Compound & Space group & Case & Method & Remark & Result & measured \\
\hline
CsLiSnN2 & P-4m2 & - & GGA-PBEsol & - & lattice parameter along the a axis 3.744 Å; cell length c 6.776 Å; crystal density 5.009 g/cm3; average distance from each atom to its closest neighbor 2.299 Å; min. Cs–1NN distance 3.056 Å; maximum first-shell bond length around cesium 3.744 Å & - \\
L11 CoPt & - & - & PET-OMat-S (machine-learned potential) & - & ΔHf -0.04 eV/atom & CoPt (P4/mmm): formation enthalpy = -25 kJ/mol (thermochemical compilation) \\
In2Al2S3Se & Pm & under biaxial strain of -1.5% in the (010) plane & HSE06@PBE & - & calculated bandgap energy 2.05 eV & - \\
zinc-blende GaAs & F-43m & - & PBE+D3(BJ) & - & polycrystalline longitudinal sound velocity 4.858 km/s; isotropic aggregate VS 2.831 km/s; θD from elastic constants 329.2 K & longitudinal speed of sound = 5.24 km/s, transverse speed of sound = 3.35 km/s (single crystal, 300 K, piezoelectrically active shear mode), Debye temperature = 344 K (cubic) \\
GeSi3 & P-6m2 & +1.5% biaxial (11-20) strain at constant perpendicular cell length & HSE & - & calculated bandgap energy 0.90 eV & - \\
B2 CsCl & - & - & PBE0@PBE & - & calculated bandgap energy 7.43 eV & band gap = 8.3 eV \\
In2GaTe2Se & Immm & -1.5% axial strain in the [010] direction & PET-MAD-S 1.6 (machine-learned potential) & - & volume per atom 26.8 Å^3/atom & - \\
Pb4PtO6 & R-3c & - & GGA-PBEsol & - & frequency of the lowest Γ-point optical mode (negative values denote imaginary frequencies) -44.48 cm-1 & - \\
NaMoSe3 & Pm-3m & - & DFT-LDA & - & Voigt-Reuss-Hill Poisson ratio ν_VRH 0.365; polycrystalline longitudinal sound velocity 4.709 km/s; isotropic aggregate VS 2.168 km/s; θD from elastic constants 253.3 K & - \\
VCo2Pb & Fm-3m & - & PET-OMat-S (machine-learned potential) & - & K0 143 GPa & - \\
LiFeP & P4/nmm & +3% axial strain in the [110] direction & PET-OMAD-S (machine-learned potential) & - & volume per atom 13.1 Å^3/atom & - \\
AsSbSeTe2 & - & free-standing 2D crystal & PET-OMat-S (machine-learned potential) & without LO-TO splitting & highest optical phonon frequency at Γ 190 cm-1 & - \\
CoAl & P63/mmc & spin-polarized, FM & DFT-LDA & - & ΔHf -0.27 eV/atom & CoAl (ξ): formation enthalpy = -110 kJ/mol \\
WMo3S6Se2 & Pmm2 & - & r2SCAN+D3(BJ) & - & hole eff. mass (directional harmonic avg.) 0.767 m_0 & - \\
Ta2NbN3 & P-6m2 & - & r²SCAN & doubtful: it includes the strain energy of another functional's geometry & energy per atom referenced to the P63/mmc atomic arrangement 2.534 meV/atom & - \\
NaZn2 & P6/mmm & - & revPBE & - & volume per atom 19.4 Å^3/atom & - \\
Sr2HfPbO6 & Fm-3m & - & GGA-PBE & - & conduction-band effective mass 0.34 m_0 & - \\
Nb4CN3 & P3m1 & - & GGA-PBE & doubtful: it includes the strain energy of another functional's geometry & ΔHf -1.02 eV/atom & - \\
CdZnSe2 & P3m1 & - & GGA-PBE & - & conduction-band effective mass 0.07 m_0 & - \\
La2V6Co11 & R-3m & - & GGA-PBE & - & net magnetization 0.33 μ_B/atom & - \\
Cr3Fe3Ga2C2 & P-4m2 & - & MACE-MPA-0 (machine-learned potential) & - & G_Hill 85.46 GPa; Young's modulus E in the Hill approximation 218.2 GPa; elastic stiffness constant C11 311.4 GPa; elastic stiffness constant C12 102.0 GPa; elastic stiffness constant C13 82.72 GPa; elastic stiffness constant C33 306.4 GPa & - \\
BaAl4 & I4/mmm & under biaxial strain of -4.5% in the (100) plane & GGA-PBE & - & DOS within ~0.2 eV of EF 0.292 states/eV per atom; strain energy Es 36.61 meV/atom; mean in-plane stress σ∥ (positive = tensile) -5.922 GPa & - \\
AlNbO4 & Pbcn & - & DFT-LDA & doubtful & conduction-band effective mass 0.98 m_0 & - \\
PtPd3Si4 & R3 & - & MACE-MPA-0 (machine-learned potential) & - & volume per atom 14.3 Å^3/atom & - \\